DFT results

Experimentally, PtSi (Pnma) has a formation enthalpy of -120 kJ/mol, or -0.62 eV/atom (298.15 K).
Task: estimate the DFT (PBE) result for orthorhombic PtSi (remark: doubtful: it includes the strain energy of another functional's geometry).
Answer: ΔEf -0.65 eV atom⁻¹

Q: What does DFT (PBEsol) give for trigonal GeSiCSn (P3m1, #156)?
A: The average DOS within approximately ±0.4 eV of the Fermi level is 0.087 states/eV per atom.

Q: What does MACE-MPA-0 (machine-learned potential) give for the rhombohedral W6Mo(11-20) surface (R-3, #148) (17.9-Å-thick slab)?
A: The surface energy is 3.53 J/m².

As measured, the (001) surface of Fe (Im-3m) has a work function of 4.4 eV ((001) face, approximate value).
Task: estimate the RPBE result for the (001) surface of bcc Fe (Im-3m) (8.5 Å film).
Answer: E_vac − EF 3.21 eV

Q: What does DFT-LDA give for CaSiGe (R3m) (remark: without LO-TO splitting)?
A: The ω_max(Γ) is 334 cm^-1.

Task: estimate the r2SCAN+rVV10 result for the tetragonal LaRu2P2(101) surface (I4/mmm, #139) (3.8-Å-thick slab).
Answer: average DOS within approximately ±0.2 eV of the Fermi level 0.976 states/eV per atom

Task: estimate the vdW-DF-C09 result for Ag_{Hf}^{0} (next to 4 Ag and 8 Hf) in tetragonal Hf2AgCd (P4mm, #99) (32-atom simulation cell, -1.5% equibiaxial strain parallel to (001)).
Answer: average DOS within approximately ±0.4 eV of the Fermi level 0.513 states/eV per atom

Q: What does DFT (PBE) give for trigonal Ga2AlSb3 (P3m1, #156)?
A: The volume is 30.1 A^3/atom.

Q: What does HSEsol give for the monoclinic Sn2Sb2Se5(010) surface (Cm, #8) (5.9-Å-thick slab)?
A: The E_vac − E_CBM is 3.58 eV.

Task: estimate the r2SCAN meta-GGA result for Al_{Si} (site 4 of 13) in triclinic Ge3Si13 (P1, #1) (1 out of 26).
Answer: a-axis lattice constant 3.874 Å, unit-cell parameter b 6.729 Å, unit-cell edge length c 12.90 Å, avg. dopant–NN distance (4 neighbors) 2.433 Å and volume change per atom 0.776 %

Q: What does PBE+D3(BJ) give for a neutral Ga vacancy in GaBAs2 (R3m) (28-atom cell) (remark: doubtful)?
A: The net spin magnetic moment per cell is 0.001 μ_B and the maximum site-projected spin moment is 0.000 μ_B.

Q: What does DFT-LDA give for V_{Ni}^{0} (site 1 of 2) in monoclinic CoNi3Si8 (C2/m, #12) (supercell size: 36 atoms)?
A: The average DOS within approximately ±0.4 eV of the Fermi level is 0.268 states/eV per atom.

As measured, Cd (phase not stated) has a mean surface energy of 0.675 J/m² (563 to 573 K).
Q: What does WC give for the hcp Cd(10-10) surface (10.2-Å-thick slab) (remark: doubtful: it includes the strain energy of another functional's geometry)?
A: The surface energy is 0.50 J/m².

Task: estimate the MACE-MPA-0+D3(BJ) (machine-learned potential) result for a 2D slab of monoclinic ZrSnS2Se2 (Pm, #6) (2L).
Answer: cleaving energy 0.44 J/m²

Task: estimate the DFT (PBEsol) result for the fcc Sn(311) surface (8.6-Å-thick slab) (remark: doubtful: the cells may differ in a second way, such as a distortion that only some of them made, so their differences needn't come from the stated change).
Answer: average DOS within approximately ±0.2 eV of the Fermi level 0.568 states/eV per atom

Q: What does r2SCAN meta-GGA give for monoclinic ScTa2NbRe2 (Cm, #8)?
A: The volume is 18.0 A^3/atom.

Q: What does r2SCAN meta-GGA give for H_{i}^{0} in monoclinic ScGaN2 (Cm, #8) (32-atom simulation cell, +1% equibiaxial strain parallel to (11-20))?
A: The theoretical widest band gap in the vicinity of the Fermi level is 2.281 eV and the theoretical energy of the lowest unoccupied state relative to the highest occupied state is 0.000 eV.

Task: estimate the r2SCAN+rVV10 result for a 2D slab of hexagonal WSTe (P6_3mc, #186) (1L) (remark: doubtful).
Answer: E_vac − E_CBM 3.05 eV

Q: What does DFT (PBEsol) give for the orthorhombic TaW2(001) surface (Fmmm, #69) (13.5-Å-thick slab)?
A: The average DOS within approximately ±0.2 eV of the Fermi level is 0.602 states/eV per atom.

Task: estimate the r2SCAN meta-GGA result for Sn3PtSe4S4 (C2/m) (remark: doubtful: it includes the strain energy of another functional's geometry).
Answer: ΔEf -0.47 eV atom⁻¹

Task: estimate the DFT (PBE) result for the monoclinic TaV(100) surface (P2_1/m, #11) (5.5-Å-thick slab).
Answer: E_vac − EF 3.66 eV

Q: What does RPBE give for N_{O} in orthorhombic ZrO2 (Ccce, #68) (doped with 12.5% nitrogen and biaxially strained by -3.6% in the (110) plane)?
A: The net spin magnetic moment per cell is 1 μ_B and the maximum site-projected spin moment is 0.606 μ_B.

Q: What does PET-MAD-S 1.6 (machine-learned potential) give for a sheet of SnS2?
A: The average two-dimensional elastic modulus E2D is 67.94 N/m.

Q: What does DFT (PBEsol) give for the trigonal Si2GeSn(11-20) surface (P3m1, #156) (d_slab = 8.2 Å, hydrogen termination)?
A: The E_vac − E_VBM is 4.66 eV.